DFT results

At the r²SCAN level, Be₂CaN₂ (I4/mcm) shows a calculated band gap of 2.9 eV.

At the DD-r2SCANH with spin-orbit coupling level, Li2W2O7 (P-1) shows a calculated band gap of 6.5 eV. In experiments on it, the optical gap is 4.03 eV (powder, absorption onset in UV-Vis diffuse reflectance).

According to DD-r2SCANH with spin-orbit coupling, YSb₃Se₆ (P2₁/m) has a calculated band gap of 1.1 eV.

According to HSE06, Nb₃LaO₉ (Cmcm) has a calculated band gap of 4.0 eV. When Nb3LaO9 (perovskite) is measured, the band gap is 3.22 eV.

At the HSE06 level, InBi₃S₆ (P2₁/m) shows a calculated band gap of 2.1 eV.

According to HSE06, ordered Zr₀.₇₅Ti₀.₂₅O₂ (P1) has a calculated band gap of 5.0 eV.

At the HSE06 level, Sc₄Sr₃O₉ (R3) shows a calculated band gap of 5.1 eV.

According to r²SCAN, Be₂GeSiAs₄ (I4̄) has a calculated band gap of 0.9 eV.

According to HSE06 with spin-orbit coupling, Ba₃Si₂As₄ (C2/c) has a calculated band gap of 1.4 eV.

According to HSE06, Zn₆GeSi₂Se₁₂ (I4̄2m) has a calculated band gap of 2.8 eV.

According to HSE06, Sr₂GeO₄ (Pna2₁) has a calculated band gap of 5.4 eV.

At the HSE06 level, RuHg7As8P8 (P1) shows a calculated band gap of 0.0 eV.